Calculated properties

monoclinic Pb₅Se₄Te (space group C2/m) by r²SCAN (remark: without LO-TO splitting) => highest Γ-point phonon frequency 134 1/cm
TiSi (space group P4/mmm), on the lattice of TiAl by GAM (remark: doubtful) => density of states N(E) averaged over approximately EF ± 0.2 eV 0.614 states/eV per atom
cubic NaBaBi (space group F4̄3m) by vdW-DF-C09 (remark: without LO-TO splitting) => highest Γ-point phonon frequency 137 1/cm
SrAlGaB2O7 (space group R3), -3% biaxial strain in the (0001) plane by r²SCAN (remark: without LO-TO splitting) => highest Γ-point phonon frequency 1319 1/cm
orthorhombic magnesium titanate (space group Pnma), on the lattice of MgSiO3 by rigid-ion Morse (force field) (remark: without LO-TO splitting) => highest Γ-point phonon frequency 989 1/cm; vs experiment: unstrained MgTiO3 (R-3): highest zone-centre phonon 714 cm⁻¹ (powder, 293 K, Raman spectroscopy)
monoclinic BiSbAlS₄Br (space group Cm), -2.4% biaxial strain in the (001) plane, other dimensions held by r2SCAN+D3(BJ) => calculated smallest direct gap 1.962 eV
tetragonal ScZrTi₂P₂ (space group I4mm) by PET-MAD-S 1.6 (machine-learned potential) => softest optical mode frequency at q = 0 (negative if unstable) 160.9 1/cm
Co2N (space group Pnnm), +0.8% biaxial strain in the (001) plane by r²SCAN => unit-cell parameter a 4.236 angstrom, unit-cell parameter b 4.590 angstrom, cell length c 2.767 angstrom, mass per unit volume 8.143 g cm⁻³, average nearest-neighbor distance 1.872 angstrom, d_min(Co–first shell) 1.872 angstrom; vs experiment: Co2N (Pnnm): a = 4.606 Å (X-ray powder photographs, on the paper's own axes); unstrained Co2N (Pnnm): density 7.66 g/cm³ (X-ray density)
hexagonal LaCu₂Al (space group P6₃/mmc) by PBEsol => density of states N(E) averaged over approximately EF ± 0.2 eV 0.869 states/eV per atom, GH 23.46 GPa, Hill Young's modulus EH 63.98 GPa, single-crystal elastic constant C11 152.8 GPa, single-crystal elastic constant C12 59.71 GPa, single-crystal elastic constant C13 55.43 GPa
tetragonal SrCaCl₄ (space group P4/nmm), 2 + 2 superlattice by LDA (remark: doubtful) => hole effective mass mh* harmonically averaged over directions 0.970 m_0
cubic MgYAg₂ (space group Fm3̄m) by SCAN+rVV10 => mean atomic volume 20.5 Å^3/atom
orthorhombic Cd₂Ag₃ (space group Immm), -4.5% uniaxial strain along [001] by PET-OMat-S (machine-learned potential) => energy relative to the unstrained structure 7.674 meV atom⁻¹, σ (uniaxial, tension positive) -3.234 GPa